crystal  space group  system  expt.  functional  remark  result
Mg3Hg2ZnTe6  Cm, monoclinic  -  -  PBEsol  -  hole mass (harmonic mean over directions) 0.214 m_e
MnFe3PdPt5  Pmm2  -  -  r²SCAN  not the ground state  energy of formation -0.36 eV/atom
Mn3Ni5  Cmmm, orthorhombic  under uniaxial strain of +2% in the [010] direction, other dimensions fixed  -  SOGGA  -  density of states within about 0.2 eV of the Fermi level 0.813 states/eV per atom; spin polarisation near the Fermi level 15.58 %; largest spin moment on one atom 3.332 μB
CaFeSi2  Cmcm, orthorhombic  P = 7.5 GPa  -  r²SCAN  -  density of states within about 0.2 eV of the Fermi level 0.583 states/eV per atom; largest spin moment on one atom 1.556 μB
Na3Ba3Sb2Bi  P-62m, hexagonal  -  -  PET-OMat-S (machine-learned potential)  -  elastic constant C44 19.93 GPa; Poisson's ratio (Hill average) 0.230; longitudinal speed of sound in a polycrystal 3.096 km/s; transverse speed of sound in a polycrystal 1.833 km/s; elastic Debye temperature 181.9 K
AuPd2Sn2  Pmma, orthorhombic  -  -  r²SCAN  -  volume 19.1 Å³/atom
CaPbTe2  P4/mmm  -  -  SG4  -  energy of formation -0.97 eV/atom
NpCo2Ge2  I4/mmm  -  -  HSE12s  -  density of states within about 0.2 eV of the Fermi level 0.500 states/eV per atom; spin polarisation near the Fermi level 68.67 %; largest spin moment on one atom 3.318 μB
AgCu2O4  Imma, orthorhombic  -0.5% (010) biaxial strain  -  PET-OMat-S (machine-learned potential)  -  volume 13.1 Å³/atom
La2Pd4As3Sb  P-4m2  -  -  r2SCAN+SOC  -  volume 20.5 Å³/atom
Rb2TiWN4  I-4, tetragonal  -1% (001) biaxial strain  -  HISS+SOC  -  volume 18.1 Å³/atom
LiLu2NbO6  P21/c, monoclinic  -  -  HSE06  -  mean distance from the Lu site to its 8 nearest neighbours 2.430 Å
Ag2SiSeTe2  Cmc21, orthorhombic  -  -  HSE06  -  computed smallest direct gap 1.437 eV
C20H8Cl4N2  P21/c, monoclinic  P = 4 GPa  -  rVV10  -  lowest optical phonon at the zone centre (negative if imaginary) 36.62 cm⁻¹
PdPt2SbTe  P21/m, monoclinic  -  -  SCAN  doubtful: the cells may differ in a second way, such as a distortion that only some of them made, so their differences needn't come from the stated change  density of states within about 0.2 eV of the Fermi level 0.435 states/eV per atom
Ta3V4  I4/mmm, tetragonal  -  -  PBEsol  without LO-TO splitting  top optical phonon 240 cm-1
C6Cl4O2  P21/c  +0.75% biaxial strain in the (001) plane  unstrained C6Cl4O2 (P21/c): volume 17.01 Å³/atom (100 K, diffraction)  HSE06+D3  -  volume 17.9 Å³/atom
InSbS2  R3m, rhombohedral  -  -  r2SCAN+rVV10  -  lattice constant a 3.900 Å; lattice constant c 23.32 Å; density 4.876 g/cm³; mean distance to the nearest neighbour 2.772 Å; shortest distance from Sb to its first shell of neighbours 2.677 Å; longest distance from Sb to its first shell of neighbours 2.862 Å
LaIr2SnSi  I4mm, tetragonal  fixed LaIr2GeSi cell  -  r²SCAN  -  density of states within about 0.2 eV of the Fermi level 0.338 states/eV per atom
ordered Hf0.5Ti2.5C2  P3m1, trigonal  P = 12 GPa  -  r²SCAN  -  volume 11.9 Å³/atom
PtPd2Al  P4/mmm, tetragonal  -  -  PBEsol  -  energy of formation -0.66 eV/atom
XeC2O4F2  C2/m, monoclinic  -  -  r2SCAN+D3(BJ)  -  energy of formation -1.13 eV/atom
K3Na2AuO2Te  P-4m2  -1% biaxial strain in the (001) plane  -  PBEsol  -  volume 26.0 Å³/atom
AuAl8  I4/mmm  -0.75% biaxial strain in the (100) plane  -  r²SCAN  -  volume 15.8 Å³/atom